rev-vdW-DF2 predicts that Sn4SSeTe6 [Pm] (remark: doubtful: the cells may differ in a second way, such as a distortion that only some of them made, so their differences needn't come from the stated change) has a density of electronic states g(E) within roughly 0.4 eV on either side of the Fermi level of 0.410 states/eV per atom.

PBEsol gives LiGaS₂ [P2₁, no. 4] (+2.4% uniaxial strain along [100]) an average volume per atom of 20.5 Å³ per atom. Experiment gives unstrained LiGaS2 (Pna21) a volume of 20.01 Å³/atom (diffraction).

PET-OMAD-S (machine-learned potential) predicts that InGaO₃ [R32, no. 155] (-1.5% biaxial strain in the (11-20) plane) has a total energy per atom referenced to zero strain of 4.346 meV per atom and a direction-averaged in-plane stress σ_ip (positive for tension) of -4.331 GPa.

PBEsol predicts that Mg₂FeRhNi₄C₂ [I4/mmm, no. 139] has a density of states at the Fermi level of 0.598 states/eV per atom.

PBE predicts that cubic double perovskite Ba₂ScTaO₆ has an E_f of -3.19 eV per atom.

PBEsol gives a sheet of TiSe2 a WF of 5.34 eV.

PBE gives CuInO2 [P4mm] (at 16 GPa) a lattice constant a of 3.891 Å, a c lattice constant of 2.918 Å, a ρ of 7.908 g/cm³, a mean nearest-neighbor separation of 2.067 Å, a smallest first-neighbour distance of copper of 1.945 Å and a longest Cu bond length in the first coordination shell of 1.945 Å.

PBEsol gives α-quartz SiO2 [P3221] (+2.25% uniaxial strain along [0001]) a total energy per atom referenced to zero strain of 1.450 meV per atom and a σ (uniaxial, tension positive) of 1.919 GPa.

r2SCAN predicts that Hf3TiAl2C2 [P3m1] (+1.5% biaxial strain in the (10-10) plane, other dimensions held) (remark: doubtful) has a total energy per atom referenced to zero strain of 7.796 meV per atom.

PBEsol predicts that BaZrSi₂O₇ [Imma, no. 74] has a ρ of 5.578 g/cm³, a mean nearest-neighbor separation of 1.904 Å, a lattice constant a of 6.578 Å, a b-axis length of 7.068 Å, a c lattice constant of 10.16 Å and a mean Si-site bond distance (CN = 6) of 1.860 Å.

PBEsol predicts that MgNiCr₄O₈ [F4̄3m, no. 216] (remark: doubtful) has an average volume per atom of 10.1 Å³ per atom.

PBE gives In₂AlSbAs₂ [P3m1, no. 156] (+0.8% biaxial strain in the (0001) plane) a theoretical energy band gap of 0.00 eV.